When vanadium tantalum carbide (VTaC2) (No. 166) is calculated with DFT (LDA), the lattice constant a is 3.030 Å and the lattice constant c is 14.65 Å. We ran DFT-PBEsol on the (11-20) facet of In2PSb (No. 160) (4.4 Å thick layer) and found that its ionization energy is 5.09 eV. We ran HSE06@PBE on the (11-20) surface of MgCd2O3 (P3m1) (6.9 Å film) and found that its calculated band gap is 2.36 eV. When the (11-20) surface of CdMnS2 (R3m) (4.1 Å film) is calculated with DFT-PBE (remark: not the ground state), the surface energy is 0.33 J/m². We ran DFT-PBEsol on a substitutional P impurity at the Se site (site 2 of 4) in NbW3S4Se4 (No. 156) (doped with 25% phosphorus) (remark: doubtful: the average over energy may be far from the value at the Fermi level itself, and can even change the other way) and found that its density of states within about 0.4 eV of the Fermi level is 0.222 states/eV per atom. When the (100) facet of TaNiAl2 intermetallic (No. 119) (3.8 Å thick layer) is calculated with revPBE, the work function is 3.68 eV. We ran DFT-PBE on a film with its surfaces parallel to the (111) planes of AuBi2 intermetallic (thickness t ≈ 8 Å) and found that its lattice constant a is 5.007 Å, its mean distance to the nearest neighbour is 3.037 Å and its height between the outermost atoms is 6.000 Å. When a neutral native Cu interstitial in PtCuAl4 intermetallic (No. 166) (vs. pure elements, 24 atoms/cell) is calculated with DFT-PBEsol, the formation energy is -0.25 eV. We ran HSE03 on WMoS2Se2 (P-6m2) and found that its calculated widest gap near the Fermi level is 0.896 eV and its calculated gap between filled and empty levels is 0.896 eV. Experimentally, WMoS2Se2 (alloy, P63/mmc) has an optical gap of 1.74 eV (nanostructure, UV-Vis absorbance). We ran DFT-PBEsol on copper chromium disulfide (No. 160) (ε_biaxial = +3%, strain plane (0001)) and found that its lattice constant a is 3.565 Å and its lattice constant c is 17.77 Å. When unstrained CuCrS2 (R3m) is measured, a = 3.473, c = 18.616 Å (4 K, diffraction). We ran PBE+D3(BJ) on a 2D slab of indium(II) sulfide (No. 194) (1 layer thick) and found that its electron affinity is 4.50 eV. We ran DFT (LDA) on a 2D slab of Sb2STe2 (No. 160) (1 layer thick) (remark: doubtful: it includes the strain energy of another functional's geometry) and found that its cleavage energy is 0.36 J/m². When the (10-10) surface of NiAs-type NiBi (P63/mmc) (10.9 Å film) is calculated with DFT (LDA), the work function is 4.25 eV. When Sn3MgO4 (P-1) is calculated with LDA+U, the volume is 16.4 Å³ per atom. When a 2D slab of Bi2SSeTe (No. 160) (1 layer thick) is calculated with PBEsol+D3(BJ) (remark: doubtful), the ionization energy is 5.73 eV. We ran vdW-DF-C09 on Hf2GeN4 (No. 74) (remark: doubtful: it includes the strain energy of another functional's geometry) and found that its formation energy is -1.34 eV per atom.